Computed values

We ran DFT (PBE) on TaNb4C5 (P-6m2) and found that its D_calc is 8.757 g/cm³, its average nearest-neighbor distance ⟨d_NN⟩ is 2.273 Å, its unit-cell parameter a is 3.054 Å, its unit-cell parameter c is 14.38 Å and its mean C-site bond distance (CN = 6) is 2.275 Å.

We ran HSE06@PBE on Pb2HfSnO6 (P4mm) (P4mm-ordered, unlike-pair fraction 67%) and found that its calculated bandgap is 3.54 eV.

We ran DFT (PBE) on MgF2 (magnesium fluoride) (Imma) (starting from the C2/m structure) and found that its average volume per atom is 18.8 Å^3/atom. In experiments on MgF2 (P42/mnm), the volume is 10.73 Å³/atom (diffraction).

When GeBi2Te4 (R3m) ((0001)-plane biaxial strain: -3%) is calculated with r2SCAN+rVV10, the strain energy is 14.25 meV per atom and the mean in-plane stress (negative in compression) is -2.410 GPa.

We ran DFT (PBEsol) on HfZrGe2O8 (P2) and found that its calculated bandgap is 3.56 eV.

When w-aluminum nitride (P = 5 GPa) is calculated with GW (G0W0 from PBE), the calculated direct band gap is 6.013 eV. Experimentally, AlN (wurtzite, P63mc) at ambient pressure has a band gap of 6.28 eV (300 K).

We ran r2SCAN+D3(BJ) on Sn5CdO6 (P4mm) (P = 4 GPa) (remark: doubtful) and found that its average DOS within approximately ±0.4 eV of the Fermi level is 0.165 states/eV per atom.

We ran DFT (PBE) on Al2O3 (alumina) (Pnma) and found that its average volume per atom is 8.4 Å^3/atom. Experimentally, Al2O3 (R-3c) has a volume of 8.49 Å³/atom (diffraction).

When an isolated sheet of CdSe (cadmium selenide) is calculated with hybrid DFT (HSE06), the calculated bandgap is 1.22 eV.

When Na2H3CO4F (P2_1/m) ((010)-plane biaxial strain: +1%) is calculated with DFT (r2SCAN), the calculated direct band gap is 5.913 eV.

We ran BLYP on La2NiZnS6 (R-3) (P = 1 GPa) and found that its average volume per atom is 21.5 Å^3/atom.

When Ti (titanium) (P6/mmm) ((11-20)-plane biaxial strain: +0.8%) is calculated with EAM (force field) (remark: without LO-TO splitting), the highest-frequency Γ mode without LO–TO splitting is 287 1/cm.